Simulation summary

Task: estimate the RPBE result for C54 Si$_{2}$Ti.
Answer: DFT-RPBE adsorption energy E$_{ads}$ of H -0.10 eV

Task: estimate the hybrid DFT (HSE06) result for AgS$_{2}$Sb in Pnma, no. 62.
Answer: calculated E$_{g}$ 2.02 eV
In experiments on AgS2Sb (miargyrite, monoclinic, Cc), the band gap is 1.72 eV (powder, diffuse reflectance spectroscopy).

Q: What does r²SCAN+rVV10 give for K5As4 in P-1?
A: The formation energy from the elements is -0.49 eV atom⁻¹.
Experimentally, K5As4 (C2/m) has a formation enthalpy of -452.7 kJ/mol (298 K).

Task: estimate the DFT (r2SCAN) result for CSi in R$\bar{3}$m, no. 166.
Answer: modulus of rigidity 195 GPa and elastic modulus 452 GPa
Experimentally, CSi (4-layer polytype, P63mc) has a Young's modulus of 440 GPa (ceramic, mixed 4H/6H, powder with 0.22 wt% O, 3.19 g/cm3). Experimentally, CSi (phase not stated) has a shear modulus of 190 GPa (typical value).

Task: estimate the r²SCAN+U result for BeCr$_{7}$O$_{48}$Sr$_{16}$W$_{8}$ in I4/m, no. 87.
Answer: formation energy from the elements -2.79 eV atom⁻¹

Task: estimate the r²SCAN+rVV10 result for BiGaHf$_{2}$O$_{16}$Ti$_{4}$ in P$\bar{1}$, no. 2.
Answer: formation energy from the elements -3.00 eV atom⁻¹

Q: What does DFT (r2SCAN) give for the (212) surface of CoAlGe in Pnma (no spin)?
A: The E$_{surf}$ is 1.38 J m⁻².

Q: What does DFT (r2SCAN) give for the (110) surface plane of alpha-Mg$_{2}$O$_{7}$P$_{2}$ in P2$_{1}$/c, no. 14?
A: The ionization potential (IP) is 7.57 eV.

Task: estimate the DFT (r2SCAN) result for Fe$_{3}$Pd in Pm$\bar{3}$n, no. 223.
Answer: calculated E$_{g}$ 0.00 eV

Task: estimate the DFT (r2SCAN) result for AlCuS$_{4}$Sn in I$\bar{4}$, no. 82.
Answer: B$_{0}$ 45 GPa

Task: estimate the r²SCAN+U result for Ca$_{3}$Mo$_{2}$O$_{12}$Si$_{3}$ in Ia$\bar{3}$d, no. 230.
Answer: volume per atom 11.6 Å3/atom

Task: estimate the hybrid DFT (HSE06) result for O$_{2}$Te in P2$_{1}$2$_{1}$2$_{1}$, no. 19.
Answer: calculated E$_{g}$ 4.26 eV
Measurements on O2Te (α, P41212) find an optical gap of 3.75 eV.

Task: estimate the DFT (r2SCAN) result for CuPt$_{8}$ in I4/mmm, no. 139.
Answer: formation energy from the elements -0.06 eV atom⁻¹

Q: What does DFT (r2SCAN) give for NS$_{2}$Ti$_{2}$ in P$\bar{3}$m1, no. 164?
A: The formation energy from the elements is -1.60 eV atom⁻¹.

Task: estimate the DFT (r2SCAN) result for CaAl4 in I4/mmm.
Answer: density ρ 2.34 g/cm3, energy relative to competing phases 0 meV/atom, cohesion energy 3.51 eV atom⁻¹ and DOS at E$_{F}$ 0.28 per eV per atom
Measurements on CaAl4 (phase not stated) find a density of 2.33 g/cm³ (X-ray density).

Task: estimate the hybrid DFT (HSE06) result for Ca$_{5}$N$_{6}$Si$_{2}$ in C2/m, no. 12.
Answer: calculated smallest direct gap 3.79 eV

Task: estimate the DFT (r2SCAN) result for Ga$_{3}$Ru$_{4}$Zr in R$\bar{3}$m, no. 166.
Answer: net magnetization 0.00 μB per atom

Q: What does the study of doping limits (r²SCAN, against HSE06's band edges) give for Ca$_{4}$O$_{5}$Pb in C2/m, no. 12?
A: The p-type Fermi-level pinning energy above the valence-band maximum is 0.65 eV and the n-type doping limit (E$_{CBM}$ − E$_{F}$) is 1.59 eV.

Task: estimate the DFT (PBEsol) result for Ge$_{2}$ScTc$_{4}$ in Pnnm, no. 58.
Answer: density ρ 8.90 g/cm3, energy relative to competing phases 21 meV/atom and DOS at E$_{F}$ 0.57 per eV per atom

Q: What does DFT (PBEsol) give for B$_{6}$LiTi$_{2}$ in C2/m, no. 12?
A: The net magnetization is 0.00 μB per atom.

Q: What does DFT (r2SCAN) give for the (120) surface of Ti2GeSi in Pmn21?
A: The E$_{surf}$ is 1.34 J m⁻².

Task: estimate the DFT (r2SCAN) result for the (110) surface plane of As$_{2}$V in I4/mcm, no. 140.
Answer: E$_{surf}$ 0.84 J m⁻²

Task: estimate the DFT (r2SCAN) result for C$_{3}$IrTa$_{4}$ in P6$_{3}$/mmc, no. 194.
Answer: volume per atom 12.5 Å3/atom

Q: What does DFT (r2SCAN) give for AlCu$_{2}$NiS$_{4}$ in I$\bar{4}$, no. 82?
A: The formation energy from the elements is -0.66 eV atom⁻¹.